DFT-r2SCAN run on NiTi2 (space group I4/mmm) finished: lattice constant a = 2.992 Å, lattice constant c = 9.680 Å, ρ = 5.919 g/cm3, mean nearest-neighbor separation = 2.605 Å, shortest Ti nearest-neighbour distance = 2.605 Å, distance from titanium to the furthest atom in its first coordination sphere = 3.320 Å
r²SCAN+rVV10 run on MoZrSe3Te (space group P3m1) finished: lattice constant a = 3.517 Å, lattice constant c = 13.46 Å, ρ = 6.353 g/cm3, mean nearest-neighbor separation = 2.650 Å, shortest Mo nearest-neighbour distance = 2.580 Å, distance from molybdenum to the furthest atom in its first coordination sphere = 2.581 Å
DFT-r2SCAN run on ZrO2 (space group P42/nmc) finished: lattice constant a = 3.601 Å, lattice constant c = 5.228 Å, ρ = 6.036 g/cm3, mean nearest-neighbor separation = 2.074 Å, shortest O nearest-neighbour distance = 2.074 Å, distance from oxygen to the furthest atom in its first coordination sphere = 2.074 Å [experimental value: a = 3.599, c = 5.159 Å (powder X-ray diffraction), density 6.1 g/cm³ (tetragonal)]
DFT-HSE06 run on ordered Cd0.8Zn0.2Se0.4Te0.6 (space group Imm2) finished: lattice constant a = 4.462 Å, lattice parameter b = 4.463 Å, lattice constant c = 31.57 Å, ρ = 5.578 g/cm3, mean nearest-neighbor separation = 2.706 Å
DFT-r2SCAN run on CrFeCoPb (space group F-43m) finished: lattice constant a = 6.106 Å, ρ = 10.91 g/cm3, mean nearest-neighbor separation = 2.644 Å
DFT-r2SCAN run on Al3Ga3P2Sb4 (space group P3m1), -1.5% uniaxial strain along [11-20] finished: lattice constant a = 4.180 Å, lattice constant c = 20.76 Å, ρ = 4.483 g/cm3, mean nearest-neighbor separation = 2.506 Å, shortest Al nearest-neighbour distance = 2.384 Å, distance from aluminum to the furthest atom in its first coordination sphere = 2.674 Å
DFT-r2SCAN run on GaAl3N2As2 (space group P3m1) finished: lattice constant a = 3.556 Å, lattice constant c = 11.86 Å, ρ = 4.201 g/cm3, mean nearest-neighbor separation = 2.053 Å
DFT-PBEsol run on Na2Mg2AsBi (space group P4mm) finished: lattice constant a = 4.532 Å, lattice constant c = 7.476 Å, ρ = 4.094 g/cm3, mean nearest-neighbor separation = 2.883 Å
r²SCAN+D3(BJ) run on P (space group Amm2), +1% biaxial strain in the (001) plane finished: lattice constant a = 3.273 Å, lattice parameter b = 10.04 Å, lattice constant c = 7.803 Å, ρ = 2.407 g/cm3, mean nearest-neighbor separation = 2.176 Å, shortest P nearest-neighbour distance = 2.141 Å [experimental value: unstrained P (molecular P4): density 1.82 g/cm³]
DFT-r2SCAN run on MnPd2PtO6 (space group Cmmm) finished: lattice constant a = 7.130 Å, lattice parameter b = 9.926 Å, lattice constant c = 3.174 Å, ρ = 8.262 g/cm3, mean nearest-neighbor separation = 2.006 Å
rVV10 run on ordered In0.5Al0.5Se0.25Te0.75 (space group P3m1) finished: lattice constant a = 4.183 Å, lattice constant c = 17.31 Å, ρ = 4.719 g/cm3, mean nearest-neighbor separation = 2.713 Å
DFT-r2SCAN run on AuScGe (space group F-43m), +0.8% uniaxial strain along [111] finished: lattice constant a = 6.247 Å, ρ = 8.572 g/cm3, mean nearest-neighbor separation = 2.701 Å, shortest Sc nearest-neighbour distance = 2.703 Å, distance from scandium to the furthest atom in its first coordination sphere = 2.710 Å, average lateral strain = -0.207 %
DFT-r2SCAN run on Ga3RuCaLi (space group R3m), -1.5% biaxial strain in the (0001) plane finished: lattice constant a = 5.362 Å, lattice constant c = 12.40 Å, ρ = 5.764 g/cm3, mean nearest-neighbor separation = 2.703 Å, shortest Ca nearest-neighbour distance = 3.034 Å, distance from calcium to the furthest atom in its first coordination sphere = 3.250 Å
DFT-r2SCAN run on GaSb (space group R-3m), +1% uniaxial strain along [0001] finished: lattice constant a = 4.336 Å, lattice constant c = 21.56 Å, ρ = 5.434 g/cm3, mean nearest-neighbor separation = 2.575 Å, shortest Ga nearest-neighbour distance = 2.479 Å, distance from gallium to the furthest atom in its first coordination sphere = 2.671 Å [experimental value: unstrained GaSb (sphalerite, F-43m): density 5.66 g/cm³]
r²SCAN+D3(BJ) run on ordered GaSe0.5S0.5 (space group R3m), -0.5% uniaxial strain along [1-100] finished: lattice constant a = 3.656 Å, lattice constant c = 47.42 Å, ρ = 4.532 g/cm3, mean nearest-neighbor separation = 2.387 Å, shortest Ga nearest-neighbour distance = 2.348 Å, distance from gallium to the furthest atom in its first coordination sphere = 2.438 Å
DFT-HSE06 run on BiTa2K3O9 (space group P-3m1) finished: lattice constant a = 5.703 Å, lattice constant c = 6.990 Å, ρ = 7.020 g/cm3, mean nearest-neighbor separation = 2.162 Å